First-principles data

| Crystal | Space group | Theory | Result | experimental value |
|---|---|---|---|---|
| NaO2Sc | C2/c | r2SCAN+rVV10 | ρ 3.69 g/cm³; formation energy ΔEcp relative to the most competing phases 29 meV atom⁻¹; cohesive energy 5.90 eV per atom | - |
| InTe | Pm-3m | r2SCAN | volume 28.7 Å³ per atom | InTe (Fm-3m): volume 29.22 Å³/atom (diffraction) |
| K2O5Sr2Th | C2/m | r2SCAN, at 300 K with vibrations | V(300 K) from r2SCAN with phonon contributions 17.96 Å³ per atom | - |
| CuNaTe | P4/nmm | r2SCAN+rVV10 | theoretical direct gap Eg^dir 1.25 eV | - |
| Ti2CH | P3m1 | r2SCAN | ΔHf -0.79 eV per atom | - |
| LiBiS2 | R-3m | r2SCAN, averaged at 300 K | average hole effective mass 1.03 m₀ | - |
| In3Pd | P4/mmm | r2SCAN | ρ 8.53 g/cm³; formation energy ΔEcp relative to the most competing phases 134 meV atom⁻¹; cohesive energy 3.07 eV per atom; density of states at the Fermi level 0.36 per eV per atom | - |
| BiNaO6Ti2 | Pc | r2SCAN | ρ 5.96 g/cm³; formation energy ΔEcp relative to the most competing phases 8 meV atom⁻¹; cohesive energy 5.62 eV per atom | Na0.5Bi0.5TiO3 (alloy, rhombohedral perovskite, R3c): density 6.01 g/cm³ (ceramic, X-ray density, powder XRD Rietveld) |
| LaCd2SbO6 | P42/n | r2SCAN | hole effective mass in the heaviest direction 4.54 m₀; separation ΔE between the top valence band and the next lower band at the hole band edge 0.29 eV; smallest splitting between the lowest and next conduction bands near the conduction band minimum 2.47 eV; smallest energy separation to the next band among states near the valence band maximum 0.05 eV; energy of the lowest opposite-spin conduction state above the conduction band minimum 0.00 eV; depth of the highest opposite-spin valence state below the valence band maximum 0.00 eV | - |
| AuBiTi6 | Pm-3 | r2SCAN | ρ 8.27 g/cm³; formation energy ΔEcp relative to the most competing phases 15 meV atom⁻¹; cohesive energy 4.50 eV per atom; density of states at the Fermi level 0.76 per eV per atom | - |
| TlReO4 | P21 | r2SCAN | static dielectric constant ε0 9.2 | - |
| CsAgPbF6 | P312 | r2SCAN | volume 22.6 Å³ per atom | - |